DFT results

Formula; Symmetry; System; experiment; Theory; Remark; Result
PrAuO3; R-3c; -; -; DFT-HSE06; -; largest atomic spin magnetic moment 1.889 μB
Cs2Li2RhO4; Immm; +3% biaxial strain in the (001) plane; -; DFT-HSE06; -; largest atomic spin magnetic moment 0.616 μB
hexagonal Gd2O3; P-3m1, trigonal; -; -; DFT-PBEsol; -; "largest atomic spin magnetic moment 6.778 μB; energy relative to the C2/m phase 6.71 meV atom⁻¹"
Co2CrGaO6; R3; -1.6% biaxial strain in the (0001) plane; -; vdW-DF-C09; -; largest atomic spin magnetic moment 2.403 μB
Li2MnCl4; I-4, tetragonal; up-up-down spin configuration; -; DFT-PBEsol; -; "largest atomic spin magnetic moment 4.335 μB; relative total energy (ferromagnetic start = 0) -1.211 meV per Mn atom"
H4CrO2Cl2; C2/m, monoclinic; parallel spins; -; DFT-PBEsol; -; largest atomic spin magnetic moment 3.615 μB
K2NiPbO4; P2/m; spins alternating (001) planes; -; DFT-HSE06; -; largest atomic spin magnetic moment 1.750 μB
RbRuO2; C2/c; at 1.5 GPa; -; DFT-PBEsol; -; largest atomic spin magnetic moment 0.645 μB
β-BiFeO3; Pnma, orthorhombic; at p = 4 GPa; BiFeO3 (perovskite, R3c) at ambient pressure: ordered moment = 3.7 μB (for Fe, neutron diffraction); DFT-r2SCAN; not the ground state; largest atomic spin magnetic moment 4.139 μB
VSn4; I-42m, tetragonal; -; -; DFT-PBEsol; doubtful; largest atomic spin magnetic moment 1.211 μB
CsCrAs2S7; C2, monoclinic; -; -; PBEsol+SOC; not the ground state; "largest atomic spin magnetic moment 2.774 μB; largest orbital moment magnitude on any atom 0.024 μB"
NiGeO3; R-3, rhombohedral; R-3 site ordering, fraction of unlike pairs = 62%; -; N12; not the ground state; largest atomic spin magnetic moment 1.494 μB
CuMoF6; P-3, trigonal; -; -; DFT-PBEsol; -; "largest atomic spin magnetic moment 2.272 μB; energy relative to the R-3 ordering 210.1 meV atom⁻¹"
Na2IrF6; P-31m; +1% biaxial strain in the (0001) plane; -; DFT-r2SCAN; -; largest atomic spin magnetic moment 0.605 μB
Li2CrBr4; C2/m, monoclinic; +1.6% biaxial strain parallel to (010); -; Hartree-Fock; -; largest atomic spin magnetic moment 3.811 μB
Cu2FeSiS4; Pmn2_1, orthorhombic; up-down-up-down spin configuration; Cu2FeSiS4 (Pmn21): ordered moment = 2.9 μB (for Fe, give or take 0.1, at 2 K, by neutron diffraction, on a powder); PBEsol+U; -; "largest atomic spin magnetic moment 3.305 μB; energy difference E − E(ferromagnetic start) -1.832 meV per Fe atom"